Calculated properties

chalcopyrite AgGaSe2 in I-42d / r2SCAN+rVV10 / volume 24.5 Å³ per atom [measured: volume = 24.42 Å³/atom (diffraction)]
BBrSe in Cc / r2SCAN+rVV10 / volume 25.3 Å³ per atom
Cr3MgNa4O12 in Ia-3 / r2SCAN / volume 12.3 Å³ per atom
antiperovskite Sr3SbN in Pm-3m / HSE06 / volume 27.8 Å³ per atom
B2MgO7U in Pbcm / r2SCAN / volume 12.9 Å³ per atom [measured: volume = 12.82 Å³/atom (diffraction)]
CePt2Sn2Th in P-4m2 / r2SCAN / volume 25.6 Å³ per atom
AgBiP2S6 in P2_1 / r2SCAN / volume 22.5 Å³ per atom [measured: AgBiP2S6 (P-1): volume = 21.67 Å³/atom (293 K, diffraction)]
Li3O9Ta2V in P3c1 / r2SCAN / volume 10.1 Å³ per atom
Br2Sn in Pnma / optB86b-vdW / volume 30.8 Å³ per atom
Ca7GeNi in P-6m2 / PBEsol / volume 35.2 Å³ per atom
MoNbOsPt in Pmm2 / LDA / volume 15.0 Å³ per atom
H3NaPt in Pm-3m / PBEsol / volume 9.3 Å³ per atom
BaPbF6 in Cmme / r2SCAN+rVV10 / volume 15.0 Å³ per atom [measured: BaPbF6 (R-3m): volume = 15.08 Å³/atom (diffraction)]
CaMg2Pd in Cmcm / r2SCAN / volume 23.1 Å³ per atom
Li3NaS2 in P4/nmm / r2SCAN+rVV10 / volume 16.2 Å³ per atom
Au2KLi3 in P4/nmm, non-spin-polarized / r2SCAN / volume 26.3 Å³ per atom